Formula, Symmetry, System, Theory, Volume [Å3/atom], measured
Sn2Ge2SSe3, Pm, +2.4% uniaxial strain along [100], rev-vdW-DF2, 25.2, -
ordered Sn0.5Ge0.5, No. 186, -, PET-OMat-S (machine-learned potential), 30.1, -
ordered InSb0.25As0.5P0.25, No. 111, -, LDA, 28.4, -
Sn3ZnO4, No. 25, "biaxial ε_∥ = +1%, (001) plane", PBE+D3(BJ), 17.6, -
MgZnSnO4, No. 74, "biaxial ε_∥ = +2.4%, (001) plane", PBEsol, 11.6, -
rock-salt vanadium mononitride, -, -, r2SCAN, 8.7, volume 8.77 Å³/atom (diffraction)
CrZrHfN3, No. 156, -, PET-OMat-S (machine-learned potential), 10.8, -
calcium titanium oxide, No. 221, -, PET-OMat-S+D3(BJ) (machine-learned potential), 11.5, "CaTiO3 (Pnma): volume 11.17 Å³/atom (298 K, diffraction)"
TaTi3Si4, Pmmm, +3% uniaxial strain along [100], PBEsol, 14.6, -
Mg3SSe2, P-3m1, -, PET-MAD-S 1.6 (machine-learned potential), 19.6, -
OsIrS4, No. 10, -, rVV10, 18.3, -
ordered NbAs0.25P0.75, No. 5, "biaxial ε_∥ = -2%, (010) plane", PET-MAD-S 1.6 (machine-learned potential), 16.1, -